DFT results

When Ba2S6Sc2Yb (C2/c, no. 15) is calculated with DFT-HSE06, the computed band gap is 1.30 eV. We ran DFT-r2SCAN on Mn5FeGa2 (P-4m2) and found that its computed band gap is 0.00 eV. When Cu2FeInSe4 (P-4m2, no. 115) is calculated with DFT-HSE06, the computed band gap is 1.41 eV. When BaBr3Na (Pnma, no. 62) is calculated with DFT-r2SCAN, the computed band gap is 5.24 eV. When Ba3Ir2O9 (R3m) is calculated with DFT-r2SCAN, the computed band gap is 0.97 eV. When O2Si (R32, no. 155) is calculated with DFT-HSE06, the computed band gap is 7.46 eV. In experiments on O2Si (hexagonal, P3121), the band gap is 8.9 eV (direct). We ran DFT-HSE06 on CdO7Pt3 (R-3, no. 148) and found that its computed band gap is 3.04 eV. When BF7S (Cmc2_1, no. 36) is calculated with DFT-HSE06, the computed band gap is 7.73 eV. We ran G0W0 with spin-orbit coupling on Mg2O4Sn (Cmmm, no. 65) and found that its computed band gap is 5.77 eV. When BaLa4Si3O13 (P63) is calculated with DFT-HSE06, the computed band gap is 6.46 eV. We ran DFT-HSE06 on Bi12GeO20 (I-4) and found that its computed band gap is 3.55 eV. Measurements on Bi12GeO20 (sillenite, I23) find an optical gap of 3.2 eV (single crystal, approximate, uncertainty 0.5 eV). We ran DFT-HSE06 on Ge4Re3Te3 (Im-3m, no. 229) and found that its computed band gap is 1.09 eV. We ran DFT-r2SCAN on AlNOZn (Pmm2, no. 25) and found that its computed band gap is 1.42 eV. We ran DFT-HSE06 on Li2Ni19O32Si6 (R3m, no. 160) and found that its computed band gap is 3.92 eV. When ordered Cd0.25Zn0.75Sb2 (C2, no. 5) is calculated with DFT-HSE06, the computed band gap is 1.17 eV. We ran DFT-r2SCAN on In16O17 (Cm, no. 8) and found that its computed band gap is 1.28 eV. We ran DFT-HSE06 on ordered RbAl3GeSb1.5As0.5 (Pm, no. 6) and found that its computed band gap is 0.33 eV. When YSiAsO6 (P312) is calculated with DD-r²SCANH with spin-orbit coupling, the computed band gap is 7.90 eV. When Os2Si (Fm-3m) is calculated with DFT-r2SCAN, the computed band gap is 0.00 eV. When GePaTe (P4/nmm, no. 129) is calculated with optB86b-vdW, the computed band gap is 0.00 eV. When AlGaSe3 (Cc, no. 9) is calculated with DD-r²SCANH with spin-orbit coupling, the computed band gap is 2.85 eV. We ran DFT-r2SCAN on Rb3ScTe3 (C2/m, no. 12) and found that its computed band gap is 2.15 eV. When Ag2Ni3Mn3FePt(AsO4)2(PO4)4 (P1) is calculated with r²SCAN+U, the computed band gap is 2.07 eV. When chalcopyrite CuInTe2 is calculated with DFT-r2SCAN, the computed band gap is 0.43 eV. Experiment gives it a band gap of 0.95 eV.